{"compound": "tetragonal AlY2BaO4N", "space_group": "I4/mcm, no. 140", "method": "PBE0", "magnetic moment [μB per atom]": 0.00}
{"compound": "Ti4Nb2InB10S2", "space_group": "P-6m2", "method": "r²SCAN", "magnetic moment [μB per atom]": 0.00}
{"compound": "Ba7AgGa5Se15", "space_group": "P31c", "method": "r²SCAN+rVV10", "magnetic moment [μB per atom]": 0.00}
{"compound": "monoclinic Ga5TlO8F2", "space_group": "C2/m, no. 12", "method": "rev-vdW-DF2", "magnetic moment [μB per atom]": 0.00}
{"compound": "orthorhombic Be4HgTe5", "space_group": "C222, no. 21", "method": "r²SCAN+rVV10", "magnetic moment [μB per atom]": 0.00}
{"compound": "tetragonal Al2ZnRh", "space_group": "I4/mmm, no. 139", "method": "r²SCAN", "magnetic moment [μB per atom]": 0.00}
{"compound": "tetragonal Cd4Pd5Mn", "space_group": "P4/mmm, no. 123", "method": "r²SCAN", "magnetic moment [μB per atom]": 0.00}
{"compound": "tetragonal FeSb2 (iron diantimonide)", "space_group": "I4/mcm, no. 140", "method": "r²SCAN", "magnetic moment [μB per atom]": 0.88}
{"compound": "ZnZr2N2Se2", "space_group": "R3m", "method": "r²SCAN", "magnetic moment [μB per atom]": 0.00}
{"compound": "rhombohedral Ti2ZrSc2N5", "space_group": "R-3m, no. 166", "method": "GGA-PBEsol", "magnetic moment [μB per atom]": 0.00}
{"compound": "monoclinic Sn2GeO6", "space_group": "P21/c, no. 14", "method": "HSE", "magnetic moment [μB per atom]": 0.00}
{"compound": "Fe5SiB2", "space_group": "I4/mcm", "method": "r²SCAN", "magnetic moment [μB per atom]": 1.41, "lab value": "net moment 1.13 μB/atom (at 5 K, from the magnetisation in 5 T, on a polycrystal)"}
{"compound": "orthorhombic Ga3IrTa6", "space_group": "Amm2, no. 38", "method": "r²SCAN", "magnetic moment [μB per atom]": 0.00}
{"compound": "AlVO4", "space_group": "R-3", "method": "r²SCAN", "magnetic moment [μB per atom]": 0.00}
{"compound": "tetragonal In2SiTe", "space_group": "I-42d, no. 122", "method": "HSE06+D3", "magnetic moment [μB per atom]": 0.00}
{"compound": "tetragonal TiCaN2", "space_group": "P4/nmm, no. 129", "method": "r²SCAN", "magnetic moment [μB per atom]": 0.00}
{"compound": "OsRh2Ir2Pt", "space_group": "P4mm", "method": "r²SCAN", "magnetic moment [μB per atom]": 0.00}
{"compound": "hexagonal GaF3 (gallium fluoride)", "space_group": "P63/mmc, no. 194", "method": "r²SCAN+D4", "magnetic moment [μB per atom]": 0.00}
{"compound": "ScSeBr", "space_group": "Pmmn", "method": "r²SCAN+rVV10", "magnetic moment [μB per atom]": 0.00}
{"compound": "triclinic IrTi8Ga7O28", "space_group": "P1, no. 1", "method": "HSE", "magnetic moment [μB per atom]": 0.00}
{"compound": "tetragonal Cu3AsS4", "space_group": "I-42m, no. 121", "method": "HSE", "magnetic moment [μB per atom]": 0.00}
{"compound": "Fe2Pd6B", "space_group": "Fm-3m", "method": "r²SCAN", "magnetic moment [μB per atom]": 0.00}
{"compound": "HfNi14Si", "space_group": "P4/mmm", "method": "r²SCAN", "remark": "the magnetic order is undecided", "magnetic moment [μB per atom]": 0.43}
{"compound": "BaSc3HfGeN3", "space_group": "Cmcm", "method": "r²SCAN", "magnetic moment [μB per atom]": 0.00}
{"compound": "NiV2O6", "space_group": "C2/m", "method": "r²SCAN+U", "remark": "the magnetic order is undecided", "magnetic moment [μB per atom]": 0.00}
{"compound": "irarsite (IrAsS)", "space_group": "P213", "method": "HSE", "magnetic moment [μB per atom]": 0.00}
{"compound": "monoclinic CuNiY5LaGe4", "space_group": "P2/c, no. 13", "method": "r²SCAN", "remark": "the magnetic order is undecided", "magnetic moment [μB per atom]": 0.09}
{"compound": "rhombohedral Al4Cu3Ni", "space_group": "R-3m, no. 166", "method": "r²SCAN", "magnetic moment [μB per atom]": 0.00}
{"compound": "K4ZnSe3", "space_group": "P21/m", "method": "r²SCAN+rVV10", "magnetic moment [μB per atom]": 0.00}
{"compound": "Ba2Ru3Ga8", "space_group": "Cmmm", "method": "r²SCAN", "magnetic moment [μB per atom]": 0.00}
{"compound": "Ba3HgFe4(SO4)8", "space_group": "P-3", "method": "r²SCAN+U", "remark": "the magnetic order is undecided", "magnetic moment [μB per atom]": 0.12}
{"compound": "Sr13YCu27PdO28", "space_group": "P1", "method": "B3LYP", "magnetic moment [μB per atom]": 0.00}